| compound | symmetry | system | theory | volume [Å³/atom] | expt. |
|---|---|---|---|---|---|
| KTe (dipotassium ditelluride) | Pbam | - | r2SCAN+D3(BJ) | 34.7 | KTe (P63/mmc): volume = 42.70 Å³/atom (diffraction) |
| ordered Si0.5Sn0.5 | Imm2 | under an applied pressure of 1 GPa | PET-OMat-S (machine-learned potential) | 28.8 | - |
| C3MoNbTa2 | R3m | - | DFT-r2SCAN | 12.1 | - |
| Al3Rh2Ru | P4/mmm | - | AM05+SOC | 13.1 | - |
| GaScN2 | C2/m | - | SevenNet-0 (machine-learned potential) | 10.8 | - |
| Ag3Cd | Pm-3m | - | PBEsol+SOC | 17.3 | - |
| Nb5Zn | P-62m | - | DFT-PBEsol | 17.3 | - |
| CuHfTaZr | I4/mmm | - | DFT-r2SCAN | 18.7 | - |
| InNbO4 (indium orthoniobate) | I41/a | - | DFT-PBEsol | 11.4 | InNbO4 (P2/c): volume = 11.96 Å³/atom (diffraction) |
| MnNi | Pmmn | - | DFT-PBEsol | 10.3 | MnNi (P4/mmm): volume = 11.89 Å³/atom (diffraction) |
| AlBN2 | Pmn21 | at 16 GPa | vdW-DF3-opt1 | 7.6 | - |
| Ta2Nb2AsP3 | Pmm2 | - | DFT-PBEsol | 15.9 | - |
| Al6As5P | C222 | (001) biaxial strain, ε = -0.75% | DFT-PBEsol | 22.3 | - |
| Cs2NaInCl6 | Fm-3m | - | B1WC | 28.9 | - |
| LuCuOS | P4/nmm | at 5 GPa | WC | 13.7 | - |
| BaYAgS2Se | Cmcm | - | DFT-PBEsol | 24.6 | - |